DFT (PBEsol) gives SnSe₂O₆ [P2₁/c, no. 14] (biaxially strained by +2.4% in the (100) plane) a lowest Γ-point phonon frequency excluding acoustic modes (imaginary reported as negative) of 15.34 cm⁻¹.
DFT (r2SCAN) predicts that SrHgSn [P6₃mc, no. 186] ([0001] axis strained uniaxially by +2%) has a lowest Γ-point phonon frequency excluding acoustic modes (imaginary reported as negative) of 42.99 cm⁻¹.
DFT (PBEsol) gives MnPtCu2 [I4/mmm] a lowest Γ-point phonon frequency excluding acoustic modes (imaginary reported as negative) of 154.2 cm⁻¹.
DFT (r2SCAN) gives spinel Ge₃N₄ ([111] axis strained uniaxially by +1.5%) a lowest Γ-point phonon frequency excluding acoustic modes (imaginary reported as negative) of 150.3 cm⁻¹, a direction-averaged optical dielectric constant of 6.406, a polarization-averaged long-wavelength refractive index of 2.531 and an extraordinary minus ordinary refractive index of 0.032. When unstrained Ge3N4 (Fd-3m) is measured, the refractive index is 2.4 (Brillouin scattering combined with laser ultrasonics).
HSE12s predicts that Mo₂P₃ [P6̄m2, no. 187] has a lowest Γ-point phonon frequency excluding acoustic modes (imaginary reported as negative) of 153.8 cm⁻¹.
rVV10 predicts that Sr2SnI6 [C2/m] (+1.5% biaxial strain in the (001) plane) has a lowest Γ-point phonon frequency excluding acoustic modes (imaginary reported as negative) of 17.07 cm⁻¹.
DFT (r2SCAN) gives GeGa2O4 [Ama2] a lowest Γ-point phonon frequency excluding acoustic modes (imaginary reported as negative) of 35.84 cm⁻¹, a direction-averaged optical dielectric constant of 3.552 and a polarization-averaged long-wavelength refractive index of 1.885.
HSE03 predicts that TaSiP [P4/nmm, no. 129] has a lowest Γ-point phonon frequency excluding acoustic modes (imaginary reported as negative) of 101.8 cm⁻¹.
DFT (r2SCAN) predicts that TlBiTe2 [R3m] has a lowest Γ-point phonon frequency excluding acoustic modes (imaginary reported as negative) of 36.86 cm⁻¹.
DFT-LDA predicts that L12 ZrAl₃ (P = 3 GPa) has a lowest Γ-point phonon frequency excluding acoustic modes (imaginary reported as negative) of 225.3 cm⁻¹.
HISS gives CdHgS₂ [R3m, no. 160] a lowest Γ-point phonon frequency excluding acoustic modes (imaginary reported as negative) of 25.88 cm⁻¹.
DFT (PBEsol) gives ZrNi₂Cu₃ [P6/mmm, no. 191] a lowest Γ-point phonon frequency excluding acoustic modes (imaginary reported as negative) of 40.99 cm⁻¹.
MACE-MPA-0 (machine-learned potential) predicts that PdFeOTe [P4/nmm, no. 129] ([110] axis strained uniaxially by -0.5%) (remark: doubtful: this method may have relaxed the cell to another structure than the given one) has a lowest Γ-point phonon frequency excluding acoustic modes (imaginary reported as negative) of 37.10 cm⁻¹.
DFT (r2SCAN) predicts that Hf₂ZrGa₃Al₆ [Fmmm, no. 69] (P = 6 GPa) has a lowest Γ-point phonon frequency excluding acoustic modes (imaginary reported as negative) of 76.81 cm⁻¹.
PBEsol+D4 predicts that AlBr2 [C2/m] (remark: doubtful: it relaxed to a cell whose proportions differ from the given one's by over 8%) has a lowest Γ-point phonon frequency excluding acoustic modes (imaginary reported as negative) of 29.81 cm⁻¹.
DFT (r2SCAN) predicts that BaMgAu₂V₂O₈ [P3̄, no. 147] has a lowest Γ-point phonon frequency excluding acoustic modes (imaginary reported as negative) of 12.63 cm⁻¹.